We ran r²SCAN on BaN2 (I4/mmm) and found that its atomic volume is 18.4 Å³ per atom. In experiments on BaN2 (C2/c), the volume is 18.37 Å³/atom (295 K, diffraction).
When C-type Y$_{2}$O$_{3}$ is calculated with r2SCAN+D3(BJ), the atomic volume is 14.8 Å³ per atom. As measured, it has a volume of 14.87 Å³/atom (diffraction).
When tetragonal HfZrGe$_{2}$O$_{8}$ (I$\bar{4}$, No. 82) ((001) biaxial strain, ε = -2.25%) is calculated with PBE, the perpendicular strain ε$_{⊥}$ along the (001) normal is 2.076 %.
When orthorhombic intermetallic CoAl$_{2}$ (Cmcm, No. 63) is calculated with PBEsol, the lowest Γ-point phonon frequency excluding acoustic modes (imaginary reported as negative) is 143.4 cm⁻¹.
When Ba2ScTaO6 (Pmm2) is calculated with MACE-MPA-0 (machine-learned potential), the atomic volume is 14.5 Å³ per atom.
When ScBP2 (P-3m1) (-0.75% uniaxial strain along [0001]) is calculated with PBE+D3(BJ), the lattice parameter along the a axis is 3.223 Å, the cell parameter along the c axis is 12.25 Å, the D$_{calc}$ is 3.547 g/cm³, the ⟨d$_{NN}$⟩ is 2.152 Å, the minimum first-shell coordination distance d$_{min}$ of Sc is 2.545 Å and the distance from scandium to the furthest atom in its first coordination sphere is 2.723 Å.
We ran SevenNet-0 (machine-learned potential) on Pb2HfTiO6 (Fm-3m) and found that its lowest Γ-point phonon frequency excluding acoustic modes (imaginary reported as negative) is -137.8 cm⁻¹.
When monoclinic indium gallium antimonide (InGaSb$_{2}$) (Cm, No. 8) is calculated with AM05, the atomic volume is 25.3 Å³ per atom.
We ran PBE+D3(BJ) on orthorhombic MgSiN2 (Pna21) (+2.4% uniaxial strain along [010]) and found that its E(ε) − E(0) is 3.942 meV atom⁻¹ and its uniaxial stress (+ tensile, − compressive) is 4.978 GPa.
We ran PET-OMAD-S (machine-learned potential) on orthorhombic Pb$_{8}$STe$_{7}$ (Pmmm, No. 47) and found that its compression modulus is 48 GPa.
When WSO6 (P6/mmm) is calculated with PET-OMat-S (machine-learned potential) (remark: without LO-TO splitting), the highest-frequency Γ mode without LO–TO splitting is 1080 cm⁻¹.
We ran r²SCAN on orthorhombic SnGe$_{2}$SiO$_{8}$ (Imm2, No. 44) (under 4 GPa) and found that its distance from silicon to the furthest atom in its first coordination sphere is 1.838 Å and its relative volume variation is -1.558 %.
We ran CHGNet 0.3.0 (machine-learned potential) on cubic BaSnO3 (Pm-3m) (-1% uniaxial strain along [111]) (remark: without LO-TO splitting) and found that its highest-frequency Γ mode without LO–TO splitting is 531 cm⁻¹. Measurements on BaSnO3 (cubic perovskite, Pm-3m) find a highest zone-centre phonon of 723 cm⁻¹ (single crystal, LO3 mode, flux-grown, far-IR spectroscopy).
When tetragonal silver indium silicide (Ag$_{6}$InSi) (P4/mmm, No. 123) is calculated with r²SCAN, the D(E) averaged from about 0.2 eV below to about 0.2 eV above E$_{F}$ is 0.269 states/eV per atom.
We ran RPBE on CaNb2O6 (R3) and found that its computed bandgap energy is 3.16 eV.
We ran r2SCAN+D3(BJ) on tetragonal VOCl$_{3}$ (P4$_{2}$/mnm, No. 136) (under 1.5 GPa) and found that its atomic volume is 18.9 Å³ per atom.
When InGa5As6 (P3m1) (-3% uniaxial strain along [0001]) is calculated with MACE-MPA-0+D3(BJ) (machine-learned potential), the atomic volume is 23.5 Å³ per atom.
We ran PBE on dhcp Al (P63/mmc) (+3% biaxial strain in the (0001) plane, other dimensions held) and found that its computed bandgap energy is 0.00 eV. Measurements on unstrained Al (Fm-3m) find a band gap of 0 eV (a metal, no gap).
When trigonal GeIn$_{3}$SbSe$_{7}$ (P3m1, No. 156) (in the GeBi$_{3}$SbSe$_{7}$ lattice) is calculated with HSEsol, the computed direct band gap is 0.998 eV.
When rhombohedral aluminum vanadium arsenide (Al$_{3}$V$_{2}$As$_{3}$) (R32, No. 155) (ferromagnetic (10$\bar{1}$0) planes stacked antiferromagnetically) is calculated with PBEsol, the D$_{calc}$ is 5.577 g/cm³ and the ⟨d$_{NN}$⟩ is 2.509 Å.
When Ba2SrCaTi4O12 (I4/mmm) (-2% biaxial strain in the (110) plane) is calculated with PBEsol, the E(ε) − E(0) is 12.17 meV atom⁻¹ and the average in-plane stress (σ$_{xx}$ + σ$_{yy}$)/2 (tensile > 0) is -8.054 GPa.
When orthorhombic hafnium zirconium oxide (Hf$_{3}$ZrO$_{8}$) (Amm2, No. 38) ((001) biaxial strain, ε = -0.8%) is calculated with PBEsol, the computed bandgap energy is 4.45 eV.
When GeSiN2O (Cc) is calculated with HSE06@PBE, the computed direct band gap is 5.433 eV.
When Al4Te2SeS (P3m1) (+1.6% biaxial strain in the (0001) plane) is calculated with GW (G0W0@PBEsol), the computed direct band gap is 1.654 eV.
We ran PBEsol on Si2CGe (R3m) and found that its lattice parameter along the a axis is 3.357 Å, its cell parameter along the c axis is 18.08 Å, its D$_{calc}$ is 3.976 g/cm³ and its ⟨d$_{NN}$⟩ is 2.026 Å.
When hexagonal Na$_{3}$Sb (P6$_{3}$/mmc, No. 194) ((0001) biaxial strain, ε = -0.8%) is calculated with PBEsol, the lattice parameter along the a axis is 5.273 Å, the cell parameter along the c axis is 9.470 Å, the D$_{calc}$ is 2.778 g/cm³, the ⟨d$_{NN}$⟩ is 3.098 Å, the minimum first-shell coordination distance d$_{min}$ of Sb is 3.044 Å and the distance from antimony to the furthest atom in its first coordination sphere is 3.432 Å. As measured, unstrained Na3Sb (hexagonal, P63/mmc) has a density of 2.67 g/cm³ (calculated density). As measured, unstrained Na3Sb (α, hexagonal, P63/mmc) has a = 5.36, c = 9.5 Å.
When a two-dimensional crystal of copper iodide (CuI) is calculated with LDA, the VBM depth below vacuum is 4.82 eV.
When monoclinic AlBN$_{2}$ (Cm, No. 8) is calculated with PW91, the m$_{e}$* is 0.75 m_0.
When tetragonal indium sodium oxide (In$_{3}$Na$_{5}$O$_{4}$) (I4/mmm, No. 139) is calculated with MACE-MPA-0 (machine-learned potential), the compression modulus is 40 GPa.
When a two-dimensional crystal of iron telluride (FeTe) is calculated with PBE, the lowest Γ-point phonon frequency excluding acoustic modes (imaginary reported as negative) is 85.51 cm⁻¹.
When orthorhombic InB$_{3}$N$_{2}$As$_{2}$ (Pmm2, No. 25) is calculated with LDA, the atomic volume is 13.9 Å³ per atom.
We ran PBE on rutile SnO2 (P42/mnm) (-3% uniaxial strain along [001]) and found that its E(ε) − E(0) is 10.93 meV atom⁻¹ and its uniaxial stress (+ tensile, − compressive) is -9.477 GPa.